First-principles data

| formula | space group | system | observed | theory | result |
|---|---|---|---|---|---|
| TlAlAs2O6 | R3 | - | - | r2SCAN+rVV10 | formation energy per atom -1.74 eV atom⁻¹ |
| AgAuIr2O4 | R-3m | - | - | HSE06 | calculated minimum vertical gap between the valence and conduction bands 1.87 eV |
| cesium yttrium cadmium selenide CsYCdSe3 | Cmcm | - | - | PBE | net magnetization 0.00 Bohr magnetons per atom |
| manganese tungsten oxide Mn3WO6 | R3 | - | - | r2SCAN | volumetric mass density 6.53 g/cc; E_compound − E_competing phases 16 meV per atom; E_coh 5.60 eV atom⁻¹ |
| hexagonal Laves phase Ru2Y | - | without spin polarization | - | r2SCAN | volume per atom 17.6 Å^3/atom |
| PbGeO3 (lead metagermanate) | R-3 | - | PbGeO3 (Pm-3m): bulk modulus 196 GPa (powder, Birch-Murnaghan fit to diamond-anvil-cell P-V data) | r2SCAN+rVV10 | bulk elastic modulus 47 GPa |
| InSeI | P63mc | - | - | r2SCAN+rVV10 | E_compound − E_competing phases 28 meV per atom |
| Ta5C3S4 | P3m1 | - | - | PBE | formation energy per atom -0.84 eV atom⁻¹ |
| cesium silver barium chloride Cs2AgBaCl6 | Fm-3m | - | - | r2SCAN | formation energy per atom -1.91 eV atom⁻¹ |
| magnesium indium fluoride MgInF3 | R-3 | - | - | DD-r2SCANH with spin-orbit coupling | E_g^dir − E_g (DD-r2SCANH) 1.92 eV |
| MnBr2 (manganese(II) bromide) | P-3m1 | transition: Curie | MnBr2 (phase not stated): Curie-Weiss temperature -2 K (70 to 180 K) | r2SCAN+rVV10 fit to orders | Weiss temperature θ from a fit to spin-configuration energies -183 K; width of the magnon spectrum from mapping the energies of magnetic orders onto a spin model 33 meV; spin-wave stiffness constant from a fit to the energies of magnetic configurations 102 meV Å² |
| lanthanum rhodium hydride LaRhH6 | F-43m | - | - | r2SCAN | calculated band-gap energy 3.24 eV |
| wurtzite cadmium selenide | - | - | band gap 1.74 eV (300 K) | GW (G0W0@r2SCAN) | calculated band-gap energy 1.82 eV |
| hexagonal CsMnF3 | P63/mmc | - | - | r2SCAN | net magnetization 0.00 Bohr magnetons per atom |
| Au2O4C | P-1 | - | - | r2SCAN+rVV10 | net magnetization 0.00 Bohr magnetons per atom |
| Cs2SrSn4 | I4/mcm | - | - | PBE | volume per atom 43.3 Å^3/atom |
| intermetallic Mn2NiBe3 | P6_3/mmc | - | - | r2SCAN | largest site-resolved magnetic moment 3.43 Bohr magnetons; magnetisation μ_0M 0.00 T; magnitude of the spin polarization at the Fermi level 0.0 %; energy of the lowest non-ferromagnetic order relative to the ferromagnetic state -269 meV per magnetic atom |
| intermetallic ScBeAl | P-62m | without spin polarization | - | r2SCAN | formation energy per atom -0.24 eV atom⁻¹ |
| manganese metagermanate ilmenite | - | - | - | spin-polarised G0W0@r2SCAN | lowest empty d level relative to the conduction band minimum (G0W0 on top of r²SCAN) 2.32 eV |
| Be4KAsSe3 | Amm2 | element: Be | - | PET-MAD, harmonic (on a structure that the potential relaxed and DFT didn't) | lowest Γ-point optical phonon frequency from a machine-learned potential (negative if imaginary) 72 cm⁻¹; ω_max(Γ) (MLIP, no LO-TO splitting) 615 cm⁻¹; lowest cell-doubling zone-boundary phonon frequency (MLIP, imaginary modes shown as negative) -54 cm⁻¹; frequency of the most unstable phonon mode with a machine-learned interatomic potential (negative, or 0 if all modes are stable) -54 cm⁻¹; maximum phonon frequency (machine-learning potential) 616 cm⁻¹ |
| BaCoS2 | I-42d | - | - | r2SCAN linear response | linear-response magnon bandwidth W 72 meV; Curie-Weiss temperature from linear response -236 K; magnon velocity v_m calculated by the linear-response method 24.2 km s⁻¹; mean-field T_N from linear-response exchange constants 338 K |
| silver fluoride AgF4 | Cmce | - | - | PBE | net magnetization 0.04 Bohr magnetons per atom |
| TlHg2AsBr2 | I-42d | - | - | r2SCAN+rVV10 | net magnetization 0.00 Bohr magnetons per atom |
| ReCoOsIr5 | P4/nmm | - | - | r2SCAN | E_coh 7.04 eV atom⁻¹; total density of states (TDOS) at E_F 0.85 per eV per atom |
| K2Co(CO3)2 | R-3m | - | - | r2SCAN | formation energy per atom -1.66 eV atom⁻¹ |
| potassium copper sulfide KCuS | R32 | - | - | HSE06 | calculated minimum vertical gap between the valence and conduction bands 3.59 eV |
| lithium gold arsenide Li5AuAs2 | P6_3/mmc | - | - | HSE06 | calculated minimum vertical gap between the valence and conduction bands 1.13 eV |
| In2Ba7Se6F8 | C2/m | - | - | r2SCAN | net magnetization 0.00 Bohr magnetons per atom |
| YLiAsH | P-6m2 | - | - | PBE | volumetric mass density 4.89 g/cc; E_compound − E_competing phases 18 meV per atom; E_coh 3.73 eV atom⁻¹ |
| UGeAs | P4/nmm | - | - | r2SCAN | volume per atom 21.8 Å^3/atom |
| ErSbTe3 | R3m | - | - | r2SCAN+rVV10 | volumetric mass density 6.77 g/cc; E_compound − E_competing phases 22 meV per atom |
| TiSiP | P4/nmm | - | - | r2SCAN | volume per atom 14.7 Å^3/atom |